Computed values

At the r2SCAN+rVV10 level, Na3TlAs2 in #72 shows a computed least direct gap with spin-orbit coupling of 1.30 eV.

According to r2SCAN+rVV10, C10H8I2N2Zn in #15 has a computed least direct gap with spin-orbit coupling of 2.42 eV.

At the r2SCAN level, RbAu(IO3)4 in #5 shows a computed least direct gap with spin-orbit coupling of 2.72 eV. When RbAu(IO3)4 (C2) is measured, the band gap is 2.5 eV.

According to r2SCAN, Rb2Li14Sn3O14 in #71 has a computed least direct gap with spin-orbit coupling of 4.11 eV.

According to r2SCAN, SrPb2CdF8 in Pmmm has a computed least direct gap with spin-orbit coupling of 3.95 eV.

At the r2SCAN level, Cs6PbF8 in #148 shows a computed least direct gap with spin-orbit coupling of 4.85 eV.

According to r2SCAN, RaLaF5 in #15 has a computed least direct gap with spin-orbit coupling of 7.35 eV.

According to r2SCAN+rVV10, AcBr2F in #160 has a computed least direct gap with spin-orbit coupling of 4.79 eV.

At the r2SCAN+rVV10 level, CsHgBr2F in P21/m shows a computed least direct gap with spin-orbit coupling of 2.39 eV.

According to r2SCAN+rVV10, Rb3Ac2ScTe6 in #12 has a computed least direct gap with spin-orbit coupling of 1.91 eV.

At the r2SCAN+rVV10 level, SrSbS2F in P4/nmm shows a computed least direct gap with spin-orbit coupling of 0.18 eV.

At the r2SCAN level, Rb2BiMoO4(PO4) in #73 shows a computed least direct gap with spin-orbit coupling of 3.76 eV.

According to r2SCAN, Li2ZnHfO4 in #119 has a computed least direct gap with spin-orbit coupling of 4.44 eV.

According to r2SCAN+rVV10, Sn3Br5Cl in Cmmm has a computed least direct gap with spin-orbit coupling of 1.84 eV.

According to r2SCAN+rVV10, Cs3Ag3Ta2S8 in #5 has a computed least direct gap with spin-orbit coupling of 2.58 eV.

According to r2SCAN+rVV10, Cu2Sn3Cl8 in C2/m has a computed least direct gap with spin-orbit coupling of 2.02 eV.

At the r2SCAN+rVV10 level, thallium selenide iodide in #128 shows a computed least direct gap with spin-orbit coupling of 1.43 eV. As measured, Tl6SeI4 (P4/mnc) has a band gap of 1.86 eV (tetragonal, direct).

At the r2SCAN+rVV10 level, SrCaAuBi in #216 shows a computed least direct gap with spin-orbit coupling of 0.23 eV.

At the r2SCAN+rVV10 level, InSbTe3 in #62 shows a computed least direct gap with spin-orbit coupling of 0.77 eV.

According to r2SCAN+rVV10, AcH2I3 in C2/m has a computed least direct gap with spin-orbit coupling of 2.82 eV.

According to r2SCAN, Cs2SrSnO4 in #82 has a computed least direct gap with spin-orbit coupling of 3.26 eV.

At the r2SCAN level, Ac2ClF5 in #71 shows a computed least direct gap with spin-orbit coupling of 6.64 eV.

At the r2SCAN+rVV10 level, K6HgSe4 in #186 shows a computed least direct gap with spin-orbit coupling of 1.63 eV.

At the r2SCAN+rVV10 level, K3Y2SbTe6 in #12 shows a computed least direct gap with spin-orbit coupling of 2.03 eV.